Crystal  Space group  Case  Theory  Remark  Result  expt.
rock-salt BaTe  Fm-3m, no. 225  (001) biaxial strain, ε = -1.5%  PET-MAD-S 1.6+D3(BJ) (machine-learned potential)  -  strain energy per atom 5.164 meV atom⁻¹; average in-plane stress (σxx + σyy)/2 (tensile > 0) -1.375 GPa  -
Y2Hf2O7 pyrochlore  -  -  r2SCAN  -  calculated density 7.514 g/cm^3; mean nearest-neighbor separation 2.120 Å; cell parameter a 10.46 Å; mean bond length between the Y site and its 8 nearest neighbours 2.445 Å  -
Rb2AuCuSe2  C2/m, no. 12  -  HSE06  -  calculated minimum direct band gap 2.389 eV  -
Ca3MgTe4  P-43m  -  PET-OMat-S (machine-learned potential)  -  atomic volume 42.1 Å3/atom  -
NbPt2Ag  P4/mmm, no. 123  -  PBEsol  -  E_f -0.33 eV atom⁻¹  -
Hf2NbSe2Te4  P3m1, no. 156  +1.5% axial strain in the [11-20] direction  HSE06+D3(BJ)  -  calculated energy band gap 0.00 eV  -
BeHg2Zn2Se5  I-4m2, no. 119  -  HSEsol  -  calculated energy band gap 1.34 eV  -
PrMn2SiGe  Cmcm, no. 63  -  MS1  doubtful  density of states within about 0.4 eV of the Fermi energy 0.757 states/eV per atom; spin polarization near the Fermi level 0.82 %; max. atomic spin moment ms 2.132 μB  -
HfTa2V3N6  P-6m2  -  r2SCAN+SOC  -  density of states within about 0.4 eV of the Fermi energy 0.338 states/eV per atom  -
AlB2-type YB2  P6/mmm  -  RPA@r2SCAN  doubtful: it includes the strain energy of another functional's geometry  E_f -0.67 eV atom⁻¹  -
Ti3CuAl2  P3m1, no. 156  -  OFR2  -  atomic volume 15.7 Å3/atom  -
Ta3S2  I4/mmm, no. 139  -  r2SCAN+D3(BJ)  -  atomic volume 17.0 Å3/atom  Ta3S2 (Aem2): volume 18.05 Å³/atom (diffraction)
InAl4P5  Cm, no. 8  -  r2SCAN  -  ε∞ (isotropic average) 7.730; n∞ (orientational average) 2.780  -
Zr2TaIn  P4/mmm  -  LDA  -  E_f -0.19 eV atom⁻¹  -
Sn2Pb3Se2Te3  R3m, no. 160  [1-100] axis strained by -2.4%, remaining dimensions unchanged  PBEsol0  -  calculated energy band gap 0.63 eV  -
MgCd3S4  R3m, no. 160  (10-10) biaxial strain, ε = -3%  HSE06  -  unit-cell parameter c 39.16 Å; calculated density 4.226 g/cm^3; mean nearest-neighbor separation 2.485 Å; shortest bond length from Mg to its first coordination sphere 2.415 Å; maximum first-shell Mg–neighbour separation r_max 2.488 Å; ε⊥ (normal to the (10-10) plane) 3.195 %  -
Y2InAl  Amm2, no. 38  -  optB88-vdW  doubtful  Fermi velocity averaged over the Fermi surface 2.621 10⁵ m/s  -
CuAgCdGeTe4  I-4, no. 82  -  PBEsol  -  K0 50 GPa  -
Cd2Zn2S3Se  Cmm2, no. 35  -  WC  -  calculated energy band gap 1.10 eV  -
Sr2NBr  R3m  on the lattice of Ca2NBr  evGW0@PBEsol  -  calculated energy band gap 2.92 eV  -
Mg2Cd2SSe3  P3m1, no. 156  -  r2SCAN  -  atomic volume 26.7 Å3/atom  -
V2Nb2CN3  P4mm, no. 99  cell parameters taken from Ti2Nb2CN3  r2SCAN  -  density of states within about 0.2 eV of the Fermi energy 0.746 states/eV per atom  -
Y2Pd4AlGa3  Amm2, no. 38  -  PBEsol  without LO-TO splitting  highest phonon wavenumber at q = 0 (without LO–TO splitting) 343 cm-1  -
RbReCl6  R-3, no. 148  -  optB88-vdW  -  calculated energy band gap 0.00 eV  -